[DFT (r2SCAN)] GaAs in #36: cell volume per atom = 22.7 Å3/atom [experimental value: GaAs (F-43m): volume = 22.59 Å³/atom (diffraction)]